Calculated properties

With r²SCAN, we obtain for Sr₂NbWO₆ in P4/m, #83 (external pressure of 8 GPa) a relative volume change of -3.824 %. Calculations on Y₂InN₃ in Immm, #71 with GGA-PBEsol yield a Debye temperature (elastic) of 528.5 K. With GGA-PBEsol, we obtain for Au₂AgSn in Amm2, #38 a density of electronic states g(E) within roughly 0.2 eV on either side of the Fermi level of 0.285 states/eV per atom. With LDA, we obtain for Rb3Cl2I in P-6m2 an electron effective mass m* of 0.38 m0. With GGA-PBEsol, we obtain for CoPdSi₄ in R-3m, #166 ([0001] axis strained uniaxially by -2%) (remark: doubtful: the average over energy may be far from the value at the Fermi level itself, and can even change the other way) a density of electronic states g(E) within roughly 0.4 eV on either side of the Fermi level of 0.222 states/eV per atom. Calculations on pyrochlore lutetium titanate with GGA-PBEsol yield an incompressibility of 205 GPa. With LDA, we obtain for TiCu in P4/nmm (-1.5% biaxial strain in the (001) plane) a lowest Γ-point phonon frequency excluding acoustic modes (imaginary reported as negative) of 195.5 1/cm. With B3LYP, we obtain for bismuth phosphate (BiPO₄) in P2₁/c, #14 (in the unit cell of BiAsO₄) a calculated direct band gap of 5.431 eV. Calculations on SnSi₂O₆ in C2/c, #15 (under biaxial strain of +0.5% in the (100) plane) with GGA-PBEsol yield a unit cell dimension a of 9.709 Å, a b of 8.987 Å, a cell parameter along the c axis of 5.404 Å, a density of 4.054 g/cm^3, a mean nearest-neighbour (NN) spacing of 1.669 Å and a d_min(O–first shell) of 1.608 Å. Calculations on platinum diarsenide (PtAs₂) in C2/c, #15 (in the unit cell of NiAs₂) with GGA-PBE yield a calculated VBM–CBM gap of 0.48 eV. Experimentally, unstrained PtAs2 (Pa-3) has a band gap of 0.5 eV (ceramic, thermal gap, approximate, resistivity vs temperature). Calculations on thortveitite (scandium disilicate) with GGA-PBEsol yield an incompressibility of 167 GPa. Calculations on Sn₂ZrS₆ in P-3m1, #164 (in the unit cell of Sn₂PtS₆) with HSE06@PBE yield a calculated VBM–CBM gap of 1.44 eV. Calculations on GeSiO₄ in Cmmm, #65 (under biaxial strain of -0.75% in the (001) plane) with GW (G0W0 from PBE) yield a calculated direct band gap of 5.058 eV. Calculations on Ga₄AlAs₅ in Imm2, #44 ([100] axis strained uniaxially by -1.5%) with GFN1-xTB (tight binding) yield a volume of 23.4 Å³/atom. Calculations on Sc₂InN₃ in P-3m1, #164 (in the unit cell of Sc₂GaN₃) with GGA-PBE yield an electron effective mass m* of 0.51 m0. Calculations on IrCoSi2 in Pmn21 with LAK yield a calculated VBM–CBM gap of 0.00 eV. With PBEsol+SOC, we obtain for a sheet of Hf₃TiSe₄Te₄ (remark: doubtful) a work function Φ of 4.93 eV. With PET-MAD-S 1.6 (machine-learned potential), we obtain for zinc blende boron nitride (remark: doubtful: it includes the strain energy of another functional's geometry) a formation energy of -1.36 eV/atom. In the lab, it shows a formation enthalpy of -266.9 kJ/mol (powder, 298.15 K, fluorine bomb calorimetry). Calculations on HfMoCN in R3m, #160 with r²SCAN yield a density of 11.24 g/cm^3, a mean nearest-neighbour (NN) spacing of 2.193 Å, a unit cell dimension a of 3.151 Å, a cell parameter along the c axis of 15.48 Å and a mean Mo-site bond distance (CN = 6) of 2.230 Å. With PBEsol+D3, we obtain for AuSn₃ in Pm-3m, #221 a formation energy of 0.02 eV/atom. Calculations on inverse perovskite Ba₃PbO (under biaxial strain of -0.8% in the (001) plane) with r2SCAN+D3(BJ) yield an energy difference ΔE with respect to the unstrained lattice of 1.337 meV/atom and a direction-averaged in-plane stress σip (positive for tension) of -0.707 GPa. Calculations on CoPtAl₂ in Fm-3m, #225 with optB88-vdW yield a formation energy of -0.78 eV/atom. Calculations on Mo₃Sb₂ in R-3m, #166 with r²SCAN yield a volume of 19.6 Å³/atom. Calculations on MgZn₃O₄ in P3m1, #156 ([0001] axis strained uniaxially by +2%) with GGA-PBEsol yield a directional harmonic mean hole mass ⟨1/mh*⟩⁻¹ of 0.615 m0, an energy difference ΔE with respect to the unstrained lattice of 1.904 meV/atom and a uniaxial stress σ (positive in tension) of 2.796 GPa.